orthorhombic Ga4Ca3 (No. 71) was studied in r²SCAN, where its net spin moment equals 0.00 μB per atom.

Within r²SCAN, orthorhombic La2Ba2Se5 (No. 63) is found to have a r2SCAN electronic dielectric constant of 5.54.

The (0001) surface of LuAl3C3 (P63/mmc) was studied in r2SCAN+rVV10 (remark: may be polar), where its surface formation energy equals 2.18 J/m^2.

monoclinic Bi7LuK16Cl40 (No. 8) was studied in HSEsol, where its calculated band gap equals 4.45 eV.

orthorhombic ZnMg2O3 (No. 71) was studied in a hybrid's calculation of manganese's light (HSE06 ΔSCF on r2SCAN+U's structure, scaled to measurement), where its E_em(Mn²⁺) equals 1.672 eV.

Within r²SCAN, trigonal GaCoMn (No. 156) is found to have a volume of 12.3 Å3/atom.

Within r2SCAN with the RPA's correction, a neutral missing Pt atom (VPt) in L12 Pt3Mg is found to have a platinum vacancy energy E_vac with the random-phase approximation (RPA) correction of 1.90 eV.

Within r²SCAN, the (213) surface of HfMoAl (Imma) is found to have a surface formation energy of 2.34 J/m^2.

tetragonal Cu2LaSb2 (No. 129) was studied in r²SCAN, where its volume equals 21.9 Å3/atom.

Within r²SCAN, HfSnO4 (P2/c) is found to have a net spin moment of 0.00 μB per atom.

Within r²SCAN, the orthorhombic PdNiSi2(011) surface (No. 26) (NSP calculation) is found to have a surface formation energy of 1.64 J/m^2.

Within r²SCAN, the (201) surface of Zr6ZnGa (Pm-3) is found to have a surface formation energy of 1.85 J/m^2.

tetragonal Al4PtTb2Si2 (No. 139) was studied in r²SCAN, where its compression modulus equals 105 GPa.

Within GW (G0W0@r2SCAN), rhombohedral InZnAsTe (No. 160) (start: r²SCAN) is found to have a calculated band gap of 1.04 eV.

Nd2W2C3 (C2/m) was studied in r²SCAN, where its compression modulus equals 162 GPa.

the chalcopyrite SnZnP2(101) surface (No. 122) was studied in r2SCAN+rVV10, where its semilocal ionisation potential IP = E_vac − E_V equals 4.95 eV and its electron affinity at the semilocal level equals 3.67 eV. Measurements on SnZnP2 (I-42d) find an ionisation energy of 5.2 eV. Measurements on SnZnP2 (chalcopyrite, I-42d) find an electron affinity of 4.25 eV.

Within r²SCAN, eta-Hf3N2 (face: (0 0 1), rich: N) is found to have a surface energy of the most stable (001) termination in the N-rich limit of 2.63 J/m^2 and a Φ of the (001) surface (lowest-energy termination, N-rich limit) of 4.62 eV.

hexagonal TlLu3 (No. 194) was studied in r²SCAN, where its average formation energy E_f for a vacancy set equals 1.36 eV.

monoclinic Y3Ca2Te6 (No. 12) was studied in r2SCAN+rVV10, where its volume equals 32.5 Å3/atom.

orthorhombic CdNdCsTe3 (No. 63) was studied in HSE (remark: 4f levels left out), where its calculated minimum direct band gap equals 2.23 eV and its calculated band gap in the presence of spin-orbit coupling equals 1.91 eV.

Within G0W0 with spin-orbit coupling, trigonal AlInAu2O4 (No. 164) is found to have a calculated band gap of 1.19 eV.

trigonal RuV3Ta2 (No. 164) was studied in r2SCAN+rVV10, where its Wulff-averaged surface energy equals 3.14 J/m^2, its Wulff shape flatness equals 1, its Wulff shape elongation equals 1, its Wulff crystal sphericity equals 0.97 and its E_f of a 5 nm nanoparticle equals 0.202 eV per atom.

TlCuHf2Se5 (Cmcm) was studied in DD-r2SCANH with spin-orbit coupling, where its calculated band gap equals 1.37 eV.

Within r²SCAN, rhombohedral CdK4As2 (No. 166) is found to have a hydrogenic donor ionization energy E_D of 71.8 meV, an a_B* of a hydrogen-like donor of 13.4 Å and a total (electronic + ionic) dielectric constant ε_0 for screening of a point charge of 7.7.